Calculated properties

SrSi2O5 [Pmn21]
functional: r²SCAN
formation energy per atom: -3.15 eV per atom

Pb5Te4Se [I4/mmm]
functional: r2SCAN+rVV10
formation energy per atom: -0.51 eV per atom

Ca2Ir2PtSi [C2/m]
functional: r²SCAN
formation energy per atom: -0.83 eV per atom

Na2HgSn [F-43m]
functional: r²SCAN
formation energy per atom: -0.26 eV per atom

SrWO4 (strontium tungsten oxide) [I-42m]
functional: HSE
formation energy per atom: -2.59 eV per atom
experimental value: SrWO4 (I41/a): formation enthalpy -1639 kJ/mol (298 K, Barin's thermochemical tables)

TaBS [P-3m1]
functional: r2SCAN+rVV10
formation energy per atom: -1.04 eV per atom

SrYAgS3 [C2/m]
functional: r2SCAN+rVV10
formation energy per atom: -1.85 eV per atom

CoZnGa2 [P42/mnm]
functional: r2SCAN+rVV10
formation energy per atom: -0.17 eV per atom

Na2MnSnS4 [P2/m]
functional: GGA-PBE
formation energy per atom: -0.77 eV per atom

Rb2KAg2Cl5 [Immm]
functional: r2SCAN+rVV10
formation energy per atom: -1.62 eV per atom

Sc3Pd2Au5Zn4 [R-3m]
functional: r²SCAN
formation energy per atom: -0.62 eV per atom

CsLiAs2O6 [P1]
functional: r²SCAN
formation energy per atom: -1.66 eV per atom

elpasolite K2NaScF6 [Fm-3m]
functional: r2SCAN+rVV10
formation energy per atom: -3.61 eV per atom

LiScZrO4 [Pmc21]
functional: r²SCAN
formation energy per atom: -3.42 eV per atom

AuWS2 [P63/mmc]
functional: GGA-PBE
formation energy per atom: -0.42 eV per atom

monoclinic beta-molybdic anhydride, nonmagnetic calculation
functional: r2SCAN+U
formation energy per atom: -1.90 eV per atom
experimental value: MoO3 (MoO3 type, Pnma): formation enthalpy -745.6 kJ/mol (298 K)

(C2H6O)(Cl2) [P2/c]
functional: r2SCAN+D4
formation energy per atom: -0.30 eV per atom

Cs2BaF4 [Pbca]
functional: HSE
formation energy per atom: -3.24 eV per atom

LaOs4As12 [Im-3]
functional: r²SCAN
formation energy per atom: -0.44 eV per atom

CsAu3Tl2Sb2 [R-3m], nonmagnetic calculation
functional: r2SCAN+rVV10
formation energy per atom: -0.21 eV per atom

KNaAg2(CO3)2 [Cm]
functional: GGA-PBEsol
formation energy per atom: -1.29 eV per atom

CrMoCl6 [P-31m]
functional: r2SCAN+U+rVV10
formation energy per atom: -1.32 eV per atom

AlNbBr8 [Cmcm]
functional: r2SCAN+D4
formation energy per atom: -1.12 eV per atom

Se4S5 [C2]
functional: r2SCAN+rVV10
formation energy per atom: 0.04 eV per atom

Ta2NiOs [P4/nmm]
functional: GGA-PBE
formation energy per atom: -0.30 eV per atom

Ho2Pd2Cd [P4/mbm]
functional: r²SCAN
formation energy per atom: -0.85 eV per atom

K4Cr3Br7F6 [P-6]
functional: r2SCAN+U
formation energy per atom: -2.17 eV per atom

BaMnGe [Amm2]
functional: r²SCAN
formation energy per atom: -0.46 eV per atom

HfGa4 [P4/mmm]
functional: GGA-PBE
formation energy per atom: -0.28 eV per atom

HgNO3 (mercury(I) nitrate) [C2/m]
functional: r2SCAN+D4
formation energy per atom: -0.36 eV per atom

NaOH (caustic soda) [Pnma]
functional: GGA-PBE
formation energy per atom: -1.32 eV per atom
experimental value: NaOH (rhombic, Cmcm): formation enthalpy -425 kJ/mol (298 K)

Fe3Ge2 [R-3m]
functional: GGA-PBE
formation energy per atom: -0.13 eV per atom